Simulation summary

PET-OMAD-S (machine-learned potential) gives trigonal SnGe3 (P-3m1) (+1.5% equibiaxial strain in (0001)) a cell volume per atom of 26 Å³/atom.
Experiment gives unstrained InN (P63mc) a volume of 15.39 Å³/atom (diffraction). GFN1-xTB (tight binding) gives rock-salt InN (Fm-3m) (-2.25% equibiaxial strain in (001)) a cell volume per atom of 14 Å³/atom.
DFT-PBEsol predicts that Al4P3As (Cm) (remark: doubtful) has an electron band mass of 0.31 mₑ.
MACE-MPA-0+D3(BJ) (machine-learned potential) predicts that rhombohedral In4GaAl2P7 (R3m) has a heat of formation of -0.3 eV atom⁻¹.
DFT-PBE predicts that BaZrAu4Al4 (P4mm) (at 8 GPa) has a density of states within about 0.2 eV of the Fermi energy of 0.499 states/eV per atom.
DFT (LDA) gives cubic CsGeI3 (Pm-3m) an electron band mass of 0.10 mₑ.
Measurements on MgIn (P4/mmm) find a volume of 23.03 Å³/atom (diffraction). CHGNet 0.3.0 (machine-learned potential) gives MgIn (P-6m2) a cell volume per atom of 24 Å³/atom.
DFT-PBE gives hexagonal Lu3NTe3 (P-62m) a heat of formation of -1.3 eV atom⁻¹.
HSE06@PBE predicts that tetragonal SnZr2SiO8 (P-42m) (under 7.5 GPa) has a theoretical direct band gap of 4.883 eV.
AM05 predicts that a two-dimensional structure of Ta2GeO2 has a theoretical band gap of 0.0 eV.
DFT-r2SCAN gives orthorhombic In4Al2P5As (Pmm2) a heat of formation of -0.5 eV atom⁻¹.
DFT-PBE gives rhombohedral GaInO3 (R3c) (-1.5% equibiaxial strain in (0001)) an electron band mass of 0.18 mₑ.
DFT-PBE gives orthorhombic NaCaAsO4 (Pnma) (+1.5% equibiaxial strain in (001)) an E(ε) − E(0) of 2.363 meV per atom and a mean in-plane stress (negative in compression) of 1.643 GPa.
PBE+D3(BJ) predicts that HfTiSSe3 (P3m1) has a compression modulus of 38 GPa.
Measurements on Y2O3 (Ia-3) find a band gap of 5.6 eV (approximate). DFT-PBEsol predicts that tetragonal Y2O3 (P-42_1c) has a theoretical direct band gap of 3.456 eV.
DFT-PBE predicts that cubic Ta3NbC4 (Pm-3m) has a theoretical band gap of 0.0 eV.